Calculated properties

At the PBE level, KLaCr2O6 [P4/mmm] shows a magnetic moment of 0.40 μB per atom.
At the PBE level, antiperovskite La$_{3}$AlN [Pm$\bar{3}$m] (at a pressure of 1 GPa) shows a volume of 26.1 Å³ per atom.
At the PBEsol level, TiVO$_{4}$ [Pmn2$_{1}$] (using the TiMnO$_{4}$ cell parameters) shows a magnetic moment of 0.17 μB per atom.
At the PET-OMat-S (machine-learned potential) level, YSc2Al2N5 [R3m] shows a formation energy of -1.51 eV per atom.
At the PBE level, SiO2 [Fd-3m] shows a volume of 17.3 Å³ per atom. In the lab, SiO2 (Fd-3m) shows a volume of 15.04 Å³/atom (diffraction).
At the PBEsol level, Cs$_{2}$PbSnCl$_{6}$ [P4/mmm] (sheared by +1.8% between the [110] and [001] axes) shows an electron effective mass of 0.21 electron masses.
At the PBE+U level, Ag$_{2}$SnMn$_{3}$O$_{8}$ [Cmc2$_{1}$] shows a magnetic moment of 0.79 μB per atom.
At the SCAN level, PbSiAs$_{2}$ [R3m] shows a density of states within about 0.2 eV of the Fermi level of 0.449 states/eV per atom.
At the PBEsol+D3 level, Al4P3As [Cm] shows a theoretical band gap of 1.33 eV.
At the r2SCAN+D3(BJ) level, aluminum oxide [R$\bar{3}$] shows a volume of 8.8 Å³ per atom. In the lab, Al2O3 (R-3c) shows a volume of 8.48 Å³/atom (diffraction).
According to PBEsol, L12 YPt$_{3}$ [Pm$\bar{3}$m] has a density of 16.73 g/cm³, a mean distance to the nearest neighbour of 2.871 Å, a lattice constant a of 4.060 Å and a mean distance from the Y site to its 12 nearest neighbours of 2.871 Å. Experiment gives it a = 4.075 Å (ordered Cu3Au type).
According to r2SCAN, rhombohedral KNbO3 [R3m] has a volume of 13.0 Å³ per atom. Experiment gives KNbO3 (P4mm) a volume of 12.98 Å³/atom (diffraction).
According to PBE, TaRuN$_{2}$ [P$\bar{3}$m1] has an elastic constant C33 of 619.9 GPa, an elastic constant C44 of 138.7 GPa, a Poisson's ratio (Hill average) of 0.319, a longitudinal speed of sound in a polycrystal of 6.184 km/s, a transverse speed of sound in a polycrystal of 3.187 km/s and an elastic Debye temperature of 486.3 K.
According to GW (G0W0@LDA), tin tetrabromide [P$\bar{4}$3m] has a theoretical band gap of 3.93 eV.
At the GFN1-xTB (tight binding) level, InGa2P2As [Imm2] (remark: without LO-TO splitting) shows a highest zone-center phonon of 344 cm⁻¹.
At the SevenNet-0 (machine-learned potential) level, Mg3CdO4 [Pm-3m] shows a volume of 11.0 Å³ per atom.
At the r2SCAN level, kesterite Cu2ZnSnSe4 [I-4] (-1.5% biaxial strain in the (001) plane) (remark: doubtful: the gap is so narrow that the bands may be crossed or inverted) shows a theoretical band gap of 0.11 eV. As measured, unstrained Cu2ZnSnSe4 (kesterite, I-4) has a band gap of 1.0 eV (approximate value).
At the LDA level, Tl$_{3}$SbS$_{3}$ [R3m] shows a theoretical band gap of 1.45 eV. When Tl3SbS3 (R3m) is measured, the band gap is 1.8 eV.
According to HSE06, LuYSi$_{2}$O$_{7}$ [C2/c] has a theoretical smallest direct gap of 6.553 eV.
According to PBE, InAl$_{5}$P$_{6}$ [Cm] (uniaxial ε_[010] = -3%, ε$_{⊥}$ = 0) has a hole mass (harmonic mean over directions) of 0.413 m_e.
At the PBE+U level, Bi$_{2}$FeAlO$_{6}$ [R3] (remark: not the ground state) shows a largest spin moment on one atom of 4.130 μB.
At the PBE level, NaLaSn$_{2}$O$_{6}$ [I$\bar{4}$2m] shows a theoretical smallest direct gap of 1.702 eV.
According to PET-MAD-S 1.6 (machine-learned potential), Sc$_{2}$GeHfO$_{7}$ [Cm] (+2% biaxial strain parallel to (001), zero out-of-plane strain) has an energy relative to the unstrained cell of 10.70 meV/atom and a mean in-plane stress, positive in tension of 6.104 GPa.
At the LDA level, hafnium orthosilicate [R$\bar{3}$m] shows an electron effective mass of 0.65 electron masses.
According to PBEsol, Sr2TiMoO6 [No. 123] has a volume of 12.1 Å³ per atom.
According to r2SCAN, VWCrN3 [P3m1] has a mean distance from the V site to its 6 nearest neighbours of 2.084 Å.
At the PBE+U level, Cs$_{2}$Ni$_{4}$O$_{7}$ [P$\bar{3}$1m] shows a volume of 13.6 Å³ per atom.
At the LDA level, B2 CeMg [Pm$\bar{3}$m] (remark: doubtful) shows a density of states within about 0.2 eV of the Fermi level of 3.515 states/eV per atom and a spin polarisation near the Fermi level of 63.09 %.
At the r2SCAN level, ZrMoSi$_{2}$ [Pmm2] (using the TiMoSi$_{2}$ cell parameters) shows a mean distance to the nearest neighbour of 2.572 Å and a mean distance from the Zr site to its 12 nearest neighbours of 2.792 Å.
According to AM05, fluorite titania has a Poisson's ratio (Hill average) of 0.350. In the lab, TiO2 (rutile, P42/mnm) shows a Poisson's ratio of 0.28.
According to PBE+D3(BJ), MoReTe$_{4}$ [Cm] (uniaxial strain ε = -1% along [010]) has a volume of 24.4 Å³ per atom.
At the PBE level, In$_{2}$GaAlO$_{6}$ [R3] shows an electron effective mass of 0.21 electron masses.